{"compound": "TaCo2Al", "space_group": "P4/mmm", "system": "no spin", "method": "PBEsol", "average DOS within approximately ±0.4 eV of the Fermi level [states/eV per atom]": 0.934, "E − E(FM start) [meV per Co atom]": -5.90}
{"compound": "GePd3Pt3Si2", "space_group": "P-6, #174", "method": "r2SCAN", "average DOS within approximately ±0.2 eV of the Fermi level [states/eV per atom]": 0.190}
{"compound": "NbO8TaV2", "space_group": "C222, #21", "system": "ε_biax = -4.5% in the (001) plane", "method": "PBE", "magnetic moment per atom [μ_B/atom]": 0.31}
{"compound": "Ba2O9SrTi3", "space_group": "Pmm2, #25", "system": "uniaxial strain ∥ [100]: +0.5%", "method": "r2SCAN", "maximum first-shell Ba–neighbour separation r_max [Å]": 2.891, "mean transverse normal strain [%]": -0.167}
{"compound": "Pb2SeTe", "space_group": "P4/mmm, #123", "system": "under uniaxial strain of +1.5% in the [110] direction, other dimensions fixed", "method": "GFN1-xTB (tight binding)", "minimum optical phonon frequency ω_min at the Γ point (imaginary modes negative) [cm^-1]": -100.2}
{"compound": "O6SnSr2Ti", "space_group": "I4/m, #87", "system": "ε_biax = +1.2% in the (001) plane", "method": "rigid-ion Morse (force field)", "remark": "doubtful", "E(ε) − E(0) [meV atom⁻¹]": 3.120, "average in-plane stress (tensile positive) [GPa]": 3.193}
{"compound": "Li7NaO4", "space_group": "Cm, #8", "method": "revTPSS", "remark": "doubtful: it includes the strain energy of another functional's geometry", "E_f [eV per atom]": -1.72}
{"compound": "ClNOs2P2", "space_group": "Pc, #7", "system": "uniaxial strain ∥ [010]: -1.5%", "method": "LDA", "E(ε) − E(0) [meV atom⁻¹]": 4.033, "uniaxial stress (tension positive) [GPa]": -6.293}
{"compound": "B3CoMo3", "space_group": "Cmcm, #63", "method": "PBE", "magnetic moment per atom [μ_B/atom]": 0.00}
{"compound": "Ga3Se2Te", "space_group": "Cm, #8", "system": "ε_biax = -3.6% in the (001) plane", "method": "PBE+D3(BJ)", "V/N [Å3/atom]": 24.8}
{"compound": "InTe (indium monotelluride)", "space_group": "I4/mcm, #140", "system": "ε_biax = +1% in the (001) plane", "method": "LDA", "E(ε) − E(0) [meV atom⁻¹]": 0.991, "average in-plane stress (tensile positive) [GPa]": 0.441}
{"compound": "In8S3Se3Te2", "space_group": "P3m1, #156", "method": "LDA", "V/N [Å3/atom]": 28.3}
{"compound": "ZrSiO4", "space_group": "F-43m", "method": "LDA", "V/N [Å3/atom]": 22.8, "measured": "ZrSiO4 (I41/amd): volume 10.91 Å³/atom (diffraction)"}
{"compound": "Al2LaO6Y", "space_group": "R32, #155", "system": "ε_biax = -1.6% in the (0001) plane", "method": "PBE", "electron band mass [m₀]": 1.19}
{"compound": "NiRu", "space_group": "R-3m, #166", "system": "(0001) plane strained biaxially by +3%, remaining dimensions unchanged", "method": "optB88-vdW", "average DOS within approximately ±0.2 eV of the Fermi level [states/eV per atom]": 1.562, "mean magnitude of the group velocity on the Fermi surface [10⁵ m/s]": 3.346, "E(ε) − E(0) [meV atom⁻¹]": 40.52, "average in-plane stress (tensile positive) [GPa]": 16.01}
{"compound": "CNa2SSr2", "space_group": "P-6, #174", "method": "PW91", "remark": "doubtful: so small a gap may close between the k-points", "calculated Eg [eV]": 0.03}
{"compound": "HfO8Ti3", "space_group": "P2/m, #10", "method": "GFN1-xTB (tight binding)", "directional harmonic mean hole mass ⟨1/mh*⟩⁻¹ [m₀]": 0.861}
{"compound": "TiVW2", "space_group": "P2/m, #10", "method": "PBE", "minimum optical phonon frequency ω_min at the Γ point (imaginary modes negative) [cm^-1]": 126.0}
{"compound": "WMoSSe3", "space_group": "P3m1", "method": "r²SCAN+rVV10", "calculated direct band gap [eV]": 1.595}
{"compound": "As5Ga6Sb", "space_group": "P3m1, #156", "system": "ε_biax = +4.5% in the (11-20) plane", "method": "PBEsol", "E(ε) − E(0) [meV atom⁻¹]": 38.91, "average in-plane stress (tensile positive) [GPa]": 5.524}
{"compound": "B2La", "space_group": "P6/mmm, #191", "system": "ε_biax = +3% in the (11-20) plane", "method": "optB88-vdW", "minimum optical phonon frequency ω_min at the Γ point (imaginary modes negative) [cm^-1]": 256.6}
{"compound": "Ge7Pb", "space_group": "Pmm2, #25", "method": "PET-OMat-S (machine-learned potential)", "V/N [Å3/atom]": 26.2}
{"compound": "hcp indium", "space_group": "P63/mmc, #194", "method": "LDA", "average DOS within approximately ±0.2 eV of the Fermi level [states/eV per atom]": 0.436, "mean magnitude of the group velocity on the Fermi surface [10⁵ m/s]": 14.56}
{"compound": "3C-aluminum nitride", "method": "PBE+D4", "V/N [Å3/atom]": 10.4, "measured": "AlN (P63mc): volume 10.43 Å³/atom (diffraction)"}
{"compound": "LuSSeTl", "space_group": "R3m, #160", "method": "MACE-MPA-0 (machine-learned potential)", "E_f [eV per atom]": -1.43}
{"compound": "2H-silicon carbide", "space_group": "P63mc, #186", "method": "PBEsol", "calculated Eg [eV]": 2.12, "measured": "band gap 3.35 eV (2H, indirect)"}
{"compound": "LiF", "space_group": "Fm-3m", "system": "-1% uniaxial strain along [001]", "method": "PBEsol+D3", "E(ε) − E(0) [meV atom⁻¹]": 0.420, "uniaxial stress (tension positive) [GPa]": -1.693}
{"compound": "CoSiV", "space_group": "Pnma, #62", "method": "LDA (VWN)", "average DOS within approximately ±0.4 eV of the Fermi level [states/eV per atom]": 0.807}
{"compound": "C4LiSi2", "space_group": "Amm2, #38", "system": "constrained to the LiGe2C4 lattice", "method": "PBEsol", "average DOS within approximately ±0.2 eV of the Fermi level [states/eV per atom]": 0.283}
{"compound": "B3GaN3Sb", "space_group": "Pmm2, #25", "method": "PBE+D3(BJ)", "average DOS within approximately ±0.2 eV of the Fermi level [states/eV per atom]": 0.130}
{"compound": "Hf2S3Se3Ti", "system": "2D form, +3% in-plane biaxial strain", "method": "SCAN", "remark": "doubtful", "E_vac − E_VBM [eV]": 6.25}
{"compound": "Ge3N8Si3", "space_group": "Pm, #6", "system": "ε_biax = -1.5% in the (001) plane", "method": "PBE0@PBE", "calculated direct band gap [eV]": 5.726}